rock-salt silver chloride (001) in Fm-3m, film thickness 14.0 Å | HSE06@PBE | VBM depth below vacuum: 6.68 eV; vs observed: AgCl (Fm-3m): ionisation energy 7.55 eV (UPS)
Li5NCl2 in R-3m, (11-20) surface, 3.6 Å film | DFT (PBEsol) | VBM depth below vacuum: 3.03 eV
zirconium germanate (ZrGeO4) in I4_1/a, (001)-oriented surface, film thickness 7.9 Å | DFT (PBEsol) | VBM depth below vacuum: 7.53 eV
α-tin monoselenide in Pnma, freestanding sheet, layer count 1 | r2SCAN meta-GGA | VBM depth below vacuum: 4.58 eV; vs observed: SnSe (orthorhombic (GeS-type, Pnma)): ionisation energy 4.92 eV ((100) face, XPS secondary cut-off)